Calculated properties

Calculations on TaRhGe [Pnma] with r²SCAN yield a shear modulus μ of 102 GPa and an E of 266 GPa. With r²SCAN, we obtain for Sc2Pd5Al [Pbam] a shear modulus μ of 24.5 GPa and an E of 69.6 GPa. With r²SCAN, we obtain for V12FeSi3 [Pmmm] a shear modulus μ of 100 GPa and an E of 257 GPa. Calculations on Fe32O35 [P1] with r2SCAN+U yield a shear modulus μ of 56 GPa and an E of 149 GPa. Calculations on CaV3O6 [P21/c] with r2SCAN+U yield a shear modulus μ of 84 GPa and an E of 217 GPa. Calculations on Fe2TiO5 [C2/c] with r2SCAN+U yield a shear modulus μ of 89 GPa and an E of 233 GPa. Calculations on LaNb2Os2 [I4/mmm] with r2SCAN+rVV10 yield a shear modulus μ of 37.5 GPa and an E of 105 GPa. Calculations on GaV2O4 [I41/amd] with r2SCAN+U yield a shear modulus μ of 71 GPa and an E of 191 GPa. With r²SCAN, we obtain for Sc2MoO6 [P42/mnm] a shear modulus μ of 89 GPa and an E of 233 GPa. Calculations on Fe5Co6Ge [Immm] with r²SCAN yield a shear modulus μ of 113 GPa and an E of 285 GPa. With r²SCAN, we obtain for NaSbSe2 [R-3m] a shear modulus μ of 25 GPa and an E of 62 GPa. With r²SCAN, we obtain for Cu2CoO4 [Fd-3m] a shear modulus μ of 65 GPa and an E of 176 GPa. Calculations on C2H6S2 [P21/c] with r2SCAN+D4 yield a shear modulus μ of 4 GPa and an E of 9 GPa. With r²SCAN, we obtain for C40 TaSi2 [P6422] a shear modulus μ of 157 GPa and an E of 373 GPa. As measured, it has a shear modulus of 151 GPa (295 K, resonant ultrasound spectroscopy) and a Young's modulus of 337 GPa (293 K). With r²SCAN, we obtain for MoO3 [R3m] a shear modulus μ of 27 GPa and an E of 74 GPa. Calculations on double perovskite Sr2YTaO6 with r²SCAN yield a shear modulus μ of 80 GPa and an E of 203 GPa.